First-principles data

crystal  symmetry  system  theory  remark  result  experiment
Bi$_4$Sr$_4$Rb$_3$K  I4mm  +3.6% biaxial strain in the (001) plane  MN15  -  calculated band-gap energy 1.73 eV  -
cubic Ta$_{5}$Mo$_{3}$  Im$\bar{3}$m  -  DFT-PBEsol  -  incompressibility 232 GPa  -
KGaSSe  C2/m  -  DFT (LDA)  doubtful: it includes the strain energy of another functional's geometry  formation energy from the elements -0.89 eV per atom  -
trigonal BaBiAsO$_{6}$  P312  on the lattice of SrBiAsO6  DFT (LDA)  -  static dielectric constant ε$_{0}$ 13.0  -
tetragonal BaRu$_{2}$GeAs  I4mm  -  DFT-r2SCAN  -  e-ph resistivity at room temperature (I ∥ ab) 32.13 uOhm cm; phonon-limited resistivity along the c axis at room temperature 19.13 uOhm cm; λ 0.278; electron mean free path (EMFP) at room temperature 8.343 nm  -
tetragonal MgAu$_{2}$Al  P4/mmm  -  PET-OMAD-S (machine-learned potential)  -  incompressibility 105 GPa  -
monoclinic Mg$_{3}$Ta$_{2}$NbN$_{6}$  C2/m  -  DFT-HSE06  doubtful: it includes the strain energy of another functional's geometry  MgTaN$_{2}$–MgNbN$_{2}$ mixing energy (R$\bar{3}$m endmembers as reference) -5.411 meV/atom  -
orthorhombic TlAlNP  Pmc2$_{1}$  -  DFT-PBEsol  -  incompressibility 95 GPa  -
orthorhombic VWRhPd  Pmmm  -  mBEEF  -  electronic density of states near the Fermi level (within about 0.2 eV) 0.555 states/eV per atom; ⟨v$_{F}$⟩ 5.462 10⁵ m/s  -
tetragonal MgAt$_{2}$  P4$_{2}$/nmc  -  r2SCAN+D3(BJ)  -  volume 43.5 Å³/atom  -
ZnHg3S2Te2  R3m  on the lattice of CdHg3S2Te2  DFT-HSE06  -  calculated band-gap energy 0.00 eV  -
cubic YbPdAg$_{4}$  F$\bar{4}$3m  -  DFT-PBEsol  -  volume 18.4 Å³/atom  -
SrAu2GaSn  Imm2  -  r2SCAN-L  -  electronic density of states near the Fermi level (within about 0.2 eV) 0.463 states/eV per atom  -
tetragonal Nb$_{2}$Ni  I4/mcm  -  DFT-r2SCAN  -  room-temperature resistivity 60.8 uOhm cm  -
Y3ScC2Te2  P3m1  -  PET-OMat-S (machine-learned potential)  -  incompressibility 88 GPa  -
tetragonal Zr$_{2}$TiAu  P4$_{2}$/mmc  -  DFT-PBEsol  -  formation energy from the elements -0.35 eV per atom  -
orthorhombic Ag$_{5}$Al$_{3}$  Cmmm  -  MS1  doubtful: it includes the strain energy of another functional's geometry  formation energy from the elements -0.16 eV per atom  -
TiLi2  P6/mmm  -  PBEsol+DMFT  -  largest long-lived d-shell local moment in the paramagnetic state 0.455 μB; highest instantaneous on-site magnetic moment of the d electrons 1.803 μB; quasiparticle mass renormalization 1.330  -
tetragonal Fr$_{2}$ZnF$_{5}$  P4/mmm  +2% uniaxial strain along [110], other dimensions held  PET-MAD-S 1.6 (machine-learned potential)  without LO-TO splitting  top zone-centre optical mode 370 1/cm  -
orthorhombic RbHO  Cmc2$_{1}$  -  DFT-r2SCAN  -  static dielectric constant ε$_{0}$ 8.6  -
tetragonal B$_{2}$AsP  P$\bar{4}$m2  -  PET-OMat-S (machine-learned potential)  -  volume 12.8 Å³/atom  -
GaBrI2  P-1  -  DFT (LDA)  -  frequency of the lowest Γ-point optical mode (negative values denote imaginary frequencies) 25.57 1/cm  -
cubic ZrRu$_{2}$In  Fm$\bar{3}$m  -  DFT-r2SCAN  -  electron mean free path (EMFP) at room temperature 4.271 nm  -
Rh2O3(II)-type In$_{2}$O$_{3}$  -  +3% biaxial strain in the (001) plane  DFT-r2SCAN  -  cell parameter a 8.214 Å; unit-cell parameter b 5.682 Å; c 5.467 Å; volumetric mass density 7.228 g/cc; average nearest-neighbor distance 2.156 Å; shortest bond length from O to its first coordination sphere 2.134 Å  In2O3 (Pbcn): a = 7.929, b = 5.482, c = 5.59 Å (powder, on the paper's own axes); unstrained In2O3 (phase not stated): density = 7.179 g/cm³ (cubic)
trigonal CaInSiH  P3m1  -  HISS  -  incompressibility 49 GPa  -
hexagonal BaAgSi  P6$_{3}$/mmc  -  DFT-HSE06  -  frequency of the lowest Γ-point optical mode (negative values denote imaginary frequencies) 60.32 1/cm  -
rhombohedral W$_{2}$GaC  R3m  -  optB86b-vdW  -  electronic density of states near the Fermi level (within about 0.2 eV) 0.642 states/eV per atom; ⟨v$_{F}$⟩ 4.139 10⁵ m/s  -
rhombohedral Ga$_{7}$P$_{3}$As$_{4}$  R3m  -  DFT-PBEsol  -  isotropic aggregate V$_{S}$ 3.117 km/s; θ$_{D}$ from the mean sound velocity 369.9 K  -
Ta3Mo2  R-3m  -  SevenNet-0 (machine-learned potential)  -  incompressibility 230 GPa  -
C15 TiCr$_{2}$  -  +1% uniaxial strain along [111]  DFT (LDA)  -  frequency of the lowest Γ-point optical mode (negative values denote imaginary frequencies) 235.5 1/cm  -
monoclinic NiSc$_{2}$S$_{4}$  C2/m  -  r2SCAN+rVV10  not the ground state  directionally averaged hole effective mass (harmonic mean) 0.948 m0; G$_{VRH}$ 28.56 GPa; isotropic Young's modulus in the Voigt–Reuss–Hill (VRH) scheme 71.57 GPa; largest normal-mode wavenumber at the simulation cell's Brillouin-zone center 381.4 1/cm; largest local spin magnetic moment μ$_{spin}$ 1.459 μB; ν$_{VRH}$ 0.253  -
monoclinic TaWSe$_{3}$Te  Pm  -  HSE06+D3(BJ)  -  volume 20.7 Å³/atom  -